Benchmark for Na4TeO5 (P-1)

Volume: calculated: SevenNet-0 (machine-learned potential) 12.8 Å³/atom; DFT-PBEsol 12.35 Å³/atom; PET-OMat-S+D3(BJ) (machine-learned potential) 12.17 Å³/atom; r2SCANh 12.02 Å³/atom; MACE-MPA-0 (machine-learned potential) 12.95 Å³/atom; DFT-PBE 12.82 Å³/atom; DFT (r2SCAN) 12.13 Å³/atom; the RPA on the volume (on PBEsol's orbitals) 12.26 Å³/atom; r2SCAN+rVV10 11.85 Å³/atom | expt.: 11.88 Å³/atom (diffraction)